DFT results

When orthorhombic Ba6SrCuSn8O24 (Pmm2) is calculated with r²SCANh, the V/N is 13.9 Å3/atom.

When monoclinic CsAlSi3P4 (P21/m) is calculated with vdW-DF-cx, the V/N is 25.6 Å3/atom.

We ran HSE06+D3 on cubic ordered CdTe0.25Se0.75 (P-43m) and found that its V/N is 29.1 Å3/atom.

We ran DFT (r2SCAN) on Cu2S (Cmcm) and found that its V/N is 16.2 Å3/atom. As measured, Cu2S (P43212) has a volume of 15.02 Å³/atom (diffraction).

We ran r²SCAN0 on monoclinic ThZrO4 (P2/c) and found that its V/N is 13.4 Å3/atom.

When SrNd2Al2O7 (I4/mmm) is calculated with hybrid DFT (HSE06), the V/N is 11.6 Å3/atom.

When triclinic Ba7Cu8PdSi16O48 (P1) is calculated with hybrid DFT (HSE06), the V/N is 13.9 Å3/atom.

We ran DFT (r2SCAN) on hexagonal Hf2Se (P63/mmc) and found that its V/N is 20.9 Å3/atom.

When KBa2VO5 (I4/mcm) is calculated with DFT (r2SCAN), the V/N is 17.6 Å3/atom.

We ran r²SCAN+rVV10 on rhombohedral Ge6Ir4Te3Se3 (R-3) and found that its V/N is 21.3 Å3/atom.

When triclinic ScTi5N4 (P-1) is calculated with DFT (r2SCAN), the V/N is 11.8 Å3/atom.

When rhombohedral TlPbIn9Hf3(BO3)14 (R3) is calculated with DFT (r2SCAN), the V/N is 11.3 Å3/atom.

When orthorhombic SrSnO3 (Pnma) is calculated with r²SCAN+rVV10, the V/N is 13.2 Å3/atom. In experiments on it, the volume is 13.07 Å³/atom (diffraction).

When rhombohedral Ti3Re23Si3 (R3m) is calculated with DFT (r2SCAN), the V/N is 14.9 Å3/atom.

When Ag2S (P212121) is calculated with hybrid DFT (HSE06), the V/N is 19.4 Å3/atom. In experiments on Ag2S (P21/c), the volume is 18.93 Å³/atom (diffraction).

When monoclinic As2S3 (P21/c) is calculated with HSE06+D3, the V/N is 21.8 Å3/atom. In experiments on it, the volume is 23.38 Å³/atom (diffraction).